Simulation summary

According to DFT-PBE, a 2D sheet of SnPtS2Se2 (remark: doubtful) has an EA of 5.0 eV.

At the MACE-MPA-0 (machine-learned potential) level, B2 TaRu in Pm-3m (remark: doubtful: the cell is unstable against strain in DFT) shows a C11 of 131.6 GPa, a C12 of 232.3 GPa and a C44 of 42.64 GPa.

As measured, unstrained InP (cubic (-43m), F-43m) has a band gap of 1.35 eV. At the DFT (LDA) level, zinc-blende InP in F-43m (-1.5% uniaxial strain along [110]) shows a calculated smallest valence-to-conduction band gap at the same k-point of 0.542 eV.

According to PET-OMAD-S+D3(BJ) (machine-learned potential), rhombohedral InGaCdO4 in R3m (+4.5% shear strain between [1-100] and [11-20]) has an E(ε) − E(0) of 3.265 meV atom⁻¹ and a shear stress of 1.865 GPa.

According to DFT (r2SCAN), Si3C in P3m1 (+1.6% biaxial strain in the (0001) plane) has an out-of-plane strain ε_⊥ for the (0001) orientation of -0.461 %.

At the PBE+U level, Li4CoTeO6 in C2 shows a formation enthalpy of -2.0 eV per atom.

In the lab, PbS (Fm-3m) shows an electron mass of 0.16 m_e (300 K, n-type, 1-17e17 cm-3, apparent Faraday mass assuming spherical energy surfaces, Faraday rotation). According to GLLB-SC, galena (PbS) (at 3 GPa) has a conduction-band effective mass of 0.18 m_e.

According to DFT-PBE, hcp Cd in P63/mmc (+2.25% uniaxial strain along [11-20]) has an electronic density of states near the Fermi level (within about 0.2 eV) of 0.322 states/eV per atom, a mean carrier speed at the Fermi energy of 11.39 10⁵ m/s, an E(ε) − E(0) of 1.229 meV atom⁻¹ and a uniaxial stress (tension positive) of 0.759 GPa.

Measurements on unstrained InSb (F-43m) find a highest zone-centre phonon of 184.8 cm⁻¹. According to DFT-PBEsol, wurtzite InSb (-2% biaxial strain in the (0001) plane) (remark: without LO-TO splitting) has a highest phonon wavenumber at q = 0 (without LO–TO splitting) of 182 1/cm.

According to DFT (r2SCAN), monoclinic YScSi2O7 in C2/m (C2 order with 67% unlike pairs) (remark: doubtful) has a hole effective mass (harmonic mean over directions) of 2.402 m_e.

Experiment gives CdS (zincblende, F-43m) at ambient pressure a band gap of 2.53 eV (0 K, direct). At the DFT-PBEsol level, zinc blende CdS (at 2 GPa) shows a calculated smallest valence-to-conduction band gap at the same k-point of 1.031 eV.

At the DFT-PBEsol level, hexagonal Mn6IrPd in P-6m2 (+1.6% uniaxial strain along [0001]) shows a calculated band-gap energy of 0.0 eV.

Experimentally, CrN (Fm-3m) has an ordered moment of 2.4 μB (for Cr, in the orthorhombic phase below the Néel point, by neutron diffraction). According to r2SCAN+rVV10, rock-salt CrN in Fm-3m (remark: not the ground state) has a total density of states (TDOS) at E_F of 0.358 states/eV per atom, a mean carrier speed at the Fermi energy of 2.513 10⁵ m/s, a near-E_F spin polarization of 77.75 % and a highest spin moment of any atom of 2.874 Bohr magnetons.

Measurements on unstrained ZnSe (F-43m) find a band gap of 2.58 eV (298 K). At the HSE06@PBE level, zinc-blende ZnSe in F-43m (-1% biaxial strain in the (001) plane) shows a calculated band-gap energy of 2.4 eV.

According to DFT (r2SCAN), CaTiMoO6 in P312 (-2% uniaxial strain along [0001]) has a mean ε_trans of 0.331 %.

At the EAM (force field) level, cubic NiAl in P2_13 (remark: without LO-TO splitting) shows a highest phonon wavenumber at q = 0 (without LO–TO splitting) of 311 1/cm.